Calculated properties

When ReGaSi in P4/nmm, #129 is calculated with r²SCAN, the magnetization M is 0.00 μ_B/atom.
We ran PBE on NaLa2SbO6 in P21/c, #14 and found that its density ρ is 6.01 g cm⁻³, its energy relative to the most stable decomposition products is -4 meV per atom and its cohesive energy per atom is 5.65 eV atom⁻¹.
We ran PBE on Na2CrS2 in Cmc21, #36 and found that its largest atom-resolved magnetic moment is 3.19 Bohr magnetons, its volume magnetization μ_0M is 0.00 T and its min(E_non-FM) − E_FM is -32 meV per magnetic atom.
When LiInI4 in I-4, #82 is calculated with PBE, the density ρ is 3.65 g cm⁻³, the energy relative to the most stable decomposition products is -23 meV per atom and the cohesive energy per atom is 2.30 eV atom⁻¹.
We ran r²SCAN on Pa2TiO6 in C2/c, #15 and found that its calculated energy gap is 0.00 eV.
When Ba2HgWO6 in Fm-3m, #225 is calculated with r²SCAN, the density ρ is 8.29 g cm⁻³, the energy relative to the most stable decomposition products is 51 meV per atom and the cohesive energy per atom is 5.35 eV atom⁻¹.
When B20 FeGe in P213, #198 is calculated with r²SCAN, the largest atom-resolved magnetic moment is 2.26 Bohr magnetons, the volume magnetization μ_0M is 0.00 T, the Fermi-level spin polarization magnitude is 0.0 % and the min(E_non-FM) − E_FM is -16 meV per magnetic atom. Measurements on it find an ordered moment of 1 μB (cubic B20, for Fe, quoted from earlier work) and a saturation moment per atom of 0.5 μB (B20, bulk, field-saturated helimagnet).
We ran r²SCAN on Ba4Bi2Te in I4/mmm, #139 and found that its volume is 52.5 A^3/atom.
We ran r2SCAN+rVV10 on GdFe2Ge2 in I4/mmm, #139 and found that its volume is 16.7 A^3/atom.
We ran HSE06 on Rb2PtC4 in P-3m1, #164 and found that its calculated minimum vertical gap between the valence and conduction bands is 1.88 eV.
We ran r²SCAN on low-temperature 4H-SrMnO3 and found that its volume is 11.6 A^3/atom. Experimentally, SrMnO3 (P63/mmc) has a volume of 11.64 Å³/atom (diffraction).
We ran r²SCAN on BaCdSi in I41md, #109 and found that its volume is 29.7 A^3/atom.